HAlO2 (Pmn21), -1.5% biaxial strain in the (001) plane | r²SCAN+rVV10 | electron effective mass 0.40 m₀
CaAl2Si2-type BaMg2As2 (P-3m1) | LDA | C33 97.63 GPa | C44 43.52 GPa | ν (Hill average) 0.215 | aggregate compressional wave velocity VP 4.847 km s⁻¹ | isotropic aggregate VS 2.922 km s⁻¹ | elastic-constant Debye temperature TD 325.9 K
TiTaRu2 (P4/mmm) | PET-OMat-S (machine-learned potential) | C44 82.10 GPa | ν (Hill average) 0.352 | aggregate compressional wave velocity VP 5.255 km s⁻¹ | isotropic aggregate VS 2.508 km s⁻¹ | elastic-constant Debye temperature TD 338.5 K
ordered AlAs0.25Sb0.75 (P-4m2) | PBEsol (remark: doubtful) | average ε∞ 11.83 | lattice thermal conductivity (κxx + κyy + κzz)/3 at 300 K 26.26 W/(m K) | phonon thermal conductivity perpendicular to the c-axis at 300 K 29.00 W/(m K) | phonon thermal conductivity along the c-axis at 300 K 20.80 W/(m K) | mean phonon thermal conductivity κph at 300 K, excluding phonon-isotope scattering 26.70 W/(m K) | static refractive index n(0) averaged over directions 3.440
B1 potassium iodide | PBE | ν (Hill average) 0.274 | aggregate compressional wave velocity VP 2.474 km s⁻¹ | isotropic aggregate VS 1.380 km s⁻¹ | elastic-constant Debye temperature TD 127.3 K; vs experiment: Poisson's ratio 0.3, longitudinal speed of sound 2.623 km/s, transverse speed of sound 1.387 km/s (rock salt, single crystal, 298 K, Hill average of single-crystal constants, ultrasonic pulse), Debye temperature 130.1 K (calorimetric, specific heat)
ZnTe (zinc telluride), -0.5% equibiaxial strain in (111) | CHGNet 0.3.0 (machine-learned potential) | V/N 29.6 Å³/atom; vs experiment: unstrained ZnTe (F-43m): volume 28.22 Å³/atom (diffraction)
AlSb (aluminum antimonide), +1.5% equibiaxial strain in (001) | PET-OMat-S (machine-learned potential) | V/N 30.7 Å³/atom; vs experiment: unstrained AlSb (F-43m): volume 28.86 Å³/atom (diffraction)
antifluorite magnesium silicide, uniaxial ε_[110] = -2.25%, ε⊥ = 0 | PBE | strain energy 4.188 meV atom⁻¹ | uniaxial stress σ (positive in tension) -2.753 GPa